Computed values

Experimentally, Pt3Si (C2/m) has a = 7.724, b = 7.767, c = 5.39 Å (on the paper's own axes) and a density of 17.56 g/cm³ (α, low-temperature, GePt3 type).
Q: What does PBEsol give for monoclinic Pt3Si?
A: The lattice constant a is 7.704 Å, the lattice constant b is 7.776 Å, the lattice constant c is 5.379 Å, the density is 17.44 g/cm³, the mean distance to the nearest neighbour is 2.395 Å and the β of the conventional cell is 133.5 °.

Task: estimate the PET-OMAD-S (machine-learned potential) result for SnCu2Te3 (#44) (+1% isotropic strain within the (010) plane).
Answer: volume 28.5 Å³/atom